First-principles data

Calculations on orthorhombic strontium zirconium hafnium oxide (Sr2ZrHfO6) [Amm2] (starting from the Amm2 structure) with vdW-DF-C09 (remark: doubtful: it includes the strain energy of another functional's geometry) yield an energy of formation of -3.66 eV per atom. Calculations on tetragonal NaBiS2 (sodium bismuth disulfide) [I41/amd] with MACE-MPA-0 (machine-learned potential) yield an energy of formation of -0.74 eV per atom. With DFT (PBE), we obtain for Pb2ZrTiO6 [R3m] an energy of formation of -2.37 eV per atom. With PET-OMAD-S (machine-learned potential), we obtain for trigonal S1 Se1 Zn2 [P3m1] an energy of formation of -0.74 eV per atom. Calculations on MgSnO2 [P4mm] with DFT-LDA yield an energy of formation of -1.82 eV per atom. With DFT (r2SCAN), we obtain for tetragonal Mo1 O6 Te1 [P4/mbm] an energy of formation of -1.48 eV per atom. With DFT (r2SCAN), we obtain for monoclinic TaAs2 (tantalum diarsenide) [C2/m] an energy of formation of -0.54 eV per atom. With DFT (PBE), we obtain for rhombohedral tantalum aluminum carbide (Ta5Al2C3) [R-3m] (remark: doubtful: it includes the strain energy of another functional's geometry) an energy of formation of -0.60 eV per atom. Calculations on cubic vanadium platinum silicide (VPtSi) [F-43m] with AM05 (remark: doubtful: it includes the strain energy of another functional's geometry) yield an energy of formation of -0.42 eV per atom. With DFT (PBE), we obtain for monoclinic Bi1 P2 Rb1 Se6 [P21] an energy of formation of -0.42 eV per atom. With DFT (PBEsol), we obtain for hexagonal barium gold arsenide (BaAuAs) [P63/mmc] an energy of formation of -0.93 eV per atom. With DFT (PBE), we obtain for monoclinic gallium indium oxide (Ga3InO6) [Cm] an energy of formation of -1.68 eV per atom. With revPBE, we obtain for monoclinic Cd1 Ge1 O7 Si2 [C2] an energy of formation of -1.86 eV per atom. With PBE+D3, we obtain for trigonal magnesium zinc oxide (MgZnO2) [P3m1] (P3m1 ordering, 33% unlike pairs) (remark: doubtful: it includes the strain energy of another functional's geometry) an energy of formation of -2.11 eV per atom. With PBEsol+D3(BJ), we obtain for hexagonal InTe (indium(II) telluride) [P63/mmc] (remark: doubtful: it includes the strain energy of another functional's geometry) an energy of formation of -0.19 eV per atom. Measurements on InTe (I4/mcm) find a formation enthalpy of -71.2 kJ/mol (298.15 K, direct synthesis in a calorimetric bomb). With PET-MAD-S 1.6 (machine-learned potential), we obtain for monoclinic Ag-Cu-Sn compound Ag2CuSn [P21/m] an energy of formation of 0.07 eV per atom. Calculations on trigonal aluminum molybdenum oxide (Al2MoO6) [P-31m] with WC (remark: doubtful: it includes the strain energy of another functional's geometry) yield an energy of formation of -2.54 eV per atom. Calculations on tetragonal Ge1 Hf1 S8 Zr2 [P-4m2] with MACE-MPA-0 (machine-learned potential) yield an energy of formation of -0.98 eV per atom. With DFT (PBE), we obtain for monoclinic hafnium titanium silicide (HfTi3Si4) [P21/m] an energy of formation of -0.77 eV per atom. Calculations on PtIn2 [Fm-3m] with PET-MAD-S 1.6 (machine-learned potential) yield an energy of formation of -0.61 eV per atom. Calculations on rhombohedral Ge1 Ir4 Si3 [R3] with DFT-LDA yield an energy of formation of -0.50 eV per atom. Calculations on tetragonal Ga-Al compound GaAl7 [P4/mmm] with PET-OMAD-S (machine-learned potential) yield an energy of formation of 0.01 eV per atom. With PET-OMAD-S (machine-learned potential), we obtain for a nanosheet of S4 Se4 Sn3 W1 an energy of formation of -0.20 eV per atom. Calculations on BPS4 [I222] with MACE-MPA-0 (machine-learned potential) (remark: doubtful: it includes the strain energy of another functional's geometry) yield an energy of formation of -0.27 eV per atom.